Al2Ge2O7 (C2/c, monoclinic); rigid-ion Morse (force field); volume: 11 Å³ per atom [experiment: volume 11.39 Å³/atom (diffraction)]
RbKTiCl6 (rubidium potassium titanium chloride) (I-4, tetragonal), constrained to the RbKZrCl6 lattice; HSE06 hybrid DFT (remark: doubtful); hole mass (harmonic mean over directions): 2.630 m_e
Pb2CdS3 (I4/mmm); DSH; computed smallest direct gap: 1.560 eV
MgScAlTe4 (I-4), -0.5% uniaxial strain along [110]; DFT (PBEsol); volume: 33 Å³ per atom
SrZrP2O8 (P-3m1, trigonal); HSE06 hybrid DFT; volume: 14 Å³ per atom
Sc-Ag-Ga-In compound Sc4AgGa2In (R-3m, rhombohedral), at 8 GPa; r2SCAN meta-GGA; change in volume: -7.891 %
Pb7Si2C3 (P3m1, trigonal); HSE06 hybrid DFT (remark: doubtful: it includes the strain energy of another functional's geometry); energy of formation: 0.8 eV per atom
PbHg4S3Se2 (I4mm); LAK; density of states within about 0.2 eV of the Fermi level: 0.241 states/eV per atom